Simulation summary

Formula	Symmetry	System	measured	Functional	Remark	Result
Y$_{2}$Sc$_{3}$In$_{3}$N$_{8}$	C2/m	-	-	DD-r2SCANH+SOC	-	calculated widest gap in the density of states around E$_{F}$ 2.563 eV; calculated HOMO-LUMO gap 2.563 eV
CaPtSi	P213	(001) surface, 12.6 Å film	-	rMS-RPBEl	-	near-Fermi-level density of states (DOS, window half-width ≈ 0.2 eV) 0.463 states/eV per atom
LaZnAl	Imm2	(100) surface, 6.9 Å film	-	HSE06	-	vacuum work function 3.33 eV
Sc$_{4}$Ag$_{2}$ZnAl	R$\bar{3}$m	neutral Ag antisite on the Sc site (AgSc) (14-fold site), 32-atom cell, from the pure elements	-	HSE06	doubtful: it includes the strain energy of another functional's geometry	formation enthalpy 0.80 eV
Ga$_{2}$AlN$_{3}$	P31m	neutral Al self-interstitial (Al$_\text{i}$), 36-atom cell, from the pure elements	-	r2SCAN+D3(BJ)-ATM	doubtful: it includes the strain energy of another functional's geometry	formation enthalpy 8.59 eV
SnSi5C6	P-4m2	neutral C vacancy (site 2 of 3), 48-atom cell, from the pure elements	-	HSE06	doubtful: it includes the strain energy of another functional's geometry	formation enthalpy 4.73 eV
LaPtAs	P6$_{3}$/mmc	P substitutional on As (PAs), 1 in 12	-	PBEsol	-	near-Fermi-level density of states (DOS, window half-width ≈ 0.4 eV) 0.354 states/eV per atom
Ba2CuGe2O7	P-421m	-	-	r2SCAN	-	largest local spin magnetic moment μ$_{spin}$ 0.694 μ_B
TiPdIn	P$\bar{6}$2m	-	-	MACE-MPA-0 (machine-learned potential)	-	Voigt–Reuss–Hill shear modulus 37.26 GPa; VRH Young's modulus 100.6 GPa; C11 189.3 GPa; C12 108.6 GPa; C13 84.83 GPa; C33 117.6 GPa
La$_{2}$Zn$_{2}$AsSbO$_{2}$	P4mm	-	-	PBEsol	-	Voigt–Reuss–Hill shear modulus 33.60 GPa; VRH Young's modulus 87.04 GPa; C11 156.8 GPa; C12 40.95 GPa; C13 44.63 GPa
Ga13Si2Al5B5As25	Cm	middle pair	-	PBEsol	doubtful: the reference from which the result counts may be unsound	energy change ΔE on forming the pair from isolated defects 0.305 eV
Ca$_{2}$RuIrSn$_{4}$	Amm2	-	-	r2SCAN+rVV10	-	near-Fermi-level density of states (DOS, window half-width ≈ 0.4 eV) 0.433 states/eV per atom
Ba2SeTe	R-3m	(11-20) surface, 14.3 Å film	-	HSE06	-	surface energy γ 0.56 J/m2
Ti$_{2}$Ta$_{2}$Pt$_{4}$Al$_{3}$Cu$_{5}$	Fmm2	-	-	PET-OMat-S (machine-learned potential)	-	θ$_{D}$ from the mean sound velocity 279.1 K
Fe$_{2}$CoPdNi$_{2}$	-	(100)-oriented slab, about 11 Å thick (on the ordered crystal's own axes), with Ir for the outermost Ni	-	r2SCAN	-	magnetization M 1.58 μ_B/atom
V2AlC MAX phase	P63/mmc	Y substituting for V, 1 in 16	-	r2SCAN+SOC	-	near-Fermi-level density of states (DOS, window half-width ≈ 0.4 eV) 0.529 states/eV per atom
Cd$_{2}$OS	Pnma	Hg substitutional on Cd (HgCd) (4-fold site), 1 in 16	-	PBEsol	-	ΔE$_{sub}$ 1.21 eV
TiO2(B)	C2/m	-	TiO2 (P42/mnm): volume = 10.39 Å³/atom (300 K, diffraction)	SevenNet-l3i5 (machine-learned potential)	-	average volume per atom 12.2 Å3/atom
TiNbMoAl	P4mm	Hg substitutional on Al (HgAl), 1 in 8	-	PET-OMAD-S (machine-learned potential)	-	ΔE$_{sub}$ 0.67 eV
K$_{2}$Li$_{2}$SnTe$_{4}$	Fmm2	(110) surface, 13.0 Å film	-	PBEsol	-	CBM depth below vacuum 4.14 eV
MgCN$_{2}$	-	(11$\bar{2}$0)-oriented slab, about 8 Å thick	-	LDA	-	CBM depth below vacuum 2.20 eV
ZnAl$_{4}$GeN$_{6}$	Cm	neutral Zn antisite on the Al site (ZnAl) (site 2 of 2), 36-atom cell, from the pure elements	-	r2SCAN+rVV10	doubtful: it includes the strain energy of another functional's geometry	formation enthalpy 4.65 eV
Ga$_{4}$SnSb$_{2}$Te	I$\bar{4}$2m	P substitutional on Te (PTe), 1 in 4	-	LDA	doubtful: it includes the strain energy of another functional's geometry	ΔE$_{sub}$ 0.27 eV
CrTe$_{2}$I	C2/m	two-dimensional crystal, 1 layer	-	rVV10	-	formation energy per atom -0.18 eV per atom